Computed values

GFN1-xTB (tight binding) gives niobium disulphide (space group R-3m, No. 166) (remark: without LO-TO splitting) a highest Γ-point phonon frequency of 357 cm-1. As measured, NbS2 (3-layer polytype, R3m) has a highest zone-centre phonon of 450 cm⁻¹ (Raman spectroscopy).
GGA-PBEsol predicts that Y3In4AlN8 (space group C222) has a length of lattice vector a of 6.639 angstrom, a lattice constant b of 9.226 angstrom, a lattice parameter c of 6.663 angstrom, a density ρ of 7.040 g/cm3, an average distance from each atom to its closest neighbor of 2.246 angstrom and a shortest Al nearest-neighbour distance of 2.102 angstrom.
GGA-PBEsol gives Si2GeSn (space group P3m1) (+1.5% biaxial strain in the (0001) plane) a calculated VBM–CBM gap of 0.00 eV.
r²SCAN predicts that Au1 In1 Se2 (space group P3m1, No. 156) has an average DOS within approximately ±0.2 eV of the Fermi level of 0.178 states/eV per atom and a ⟨vF⟩ of 3.349 10⁵ m/s.
LDA gives Al1 Mo2 Ti1 (space group Fm-3m, No. 225) (at the lattice parameters of TiRu₂Al) an average DOS within approximately ±0.2 eV of the Fermi level of 1.190 states/eV per atom and a ⟨vF⟩ of 3.648 10⁵ m/s.
AM05 predicts that ordered Mg₀.₂Zn₀.₈O (space group R3m, No. 160) has a volume of 11.9 Å^3/atom.
LAK predicts that Al2 O6 Pb1 Ti1 (space group Imm2, No. 44) (remark: doubtful: it includes the strain energy of another functional's geometry) has an E_f of -2.71 eV atom⁻¹.
r²SCAN predicts that Fe2 Mn1 Ni3 (space group C2/m, No. 12) (under biaxial strain of -0.5% in the (100) plane) has an average DOS within approximately ±0.4 eV of the Fermi level of 0.631 states/eV per atom, a degree of spin polarisation around EF of -45.80 % and a largest on-site spin moment of 3.368 Bohr magnetons.
GGA-PBEsol gives Au3 Co2 (space group R-3m, No. 166) an average DOS within approximately ±0.2 eV of the Fermi level of 1.167 states/eV per atom, a degree of spin polarisation around EF of -75.11 % and a largest on-site spin moment of 1.850 Bohr magnetons.
GGA-PBE gives Fe3Ni2 (space group P4/mmm) (+2.4% biaxial strain in the (001) plane) (remark: doubtful) a strain-induced change in total energy of 7.473 meV per atom.
HSE06@PBE gives Mg3Cd2Zn3O8 (space group P3m1) (+3% uniaxial strain along [1-100]) a calculated direct band gap of 2.142 eV.
GGA-PBE predicts that MgCu2O4 (space group I41/a) (at 6 GPa) has a CBM effective mass of 2.03 m_0.
GGA-PBE gives O6 Sn1 Sr2 Ti1 (space group Pmm2, No. 25) a volume of 13.2 Å^3/atom.
LDA predicts that Ge3 Pb1 Se4 (space group Pm, No. 6) has a CBM effective mass of 0.46 m_0.
r²SCAN gives B2 IrAl (space group Pm-3m, No. 221) a compression modulus of 254 GPa.
GGA-PBEsol predicts that Ga1 In1 O3 (space group R32, No. 155) (under biaxial strain of +1.5% in the (10-10) plane) has a volume of 11.4 Å^3/atom. In experiments on unstrained Ga1 In1 O3 (P63/mmc), the volume is 11.42 Å³/atom (diffraction).
MACE-MPA-0 (machine-learned potential) predicts that Ba3 Hf1 O9 Ti2 (space group Cmm2, No. 35) has a compression modulus of 130 GPa.
r²SCAN+rVV10 gives Pt1 S2 Se2 W1 (space group C2/m, No. 12) (external pressure of 3 GPa) a longest center-to-vertex distance in the Pt coordination polyhedron of 2.539 angstrom and a change in cell volume of -6.425 %.
HSEsol gives an ultrathin sheet of S4 Sn1 Ti1 a calculated direct band gap of 1.527 eV.
TPSS predicts that Mo1 N2 Ti1 (space group P-3m1, No. 164) has an average DOS within approximately ±0.2 eV of the Fermi level of 0.284 states/eV per atom and a ⟨vF⟩ of 3.665 10⁵ m/s.
GGA-PBEsol gives L12 PtNi₃ a magnetic moment per atom of 0.62 μ_B/atom. In experiments on it, the saturation moment per atom is 0.38 μB (Cu3Au type (L1_2), ordered, annealed, ordered; extrapolated to 0 K).
GGA-PBEsol gives Ba1 Pb1 S4 Sn2 (space group C2/m, No. 12) (under biaxial strain of +0.5% in the (010) plane) a length of lattice vector a of 13.95 angstrom, a lattice constant b of 4.190 angstrom, a lattice parameter c of 7.438 angstrom, a density ρ of 5.522 g/cm3, an average distance from each atom to its closest neighbor of 2.853 angstrom and a shortest Pb nearest-neighbour distance of 2.955 angstrom.
GGA-PBE gives B2 Fe1 Ni3 (space group Fmm2, No. 42) a magnetic moment per atom of 0.35 μ_B/atom.
MACE-MPA-0 (machine-learned potential) gives P2 S6 Zr1 (space group Fdd2, No. 43) (remark: without LO-TO splitting) a highest Γ-point phonon frequency of 544 cm-1.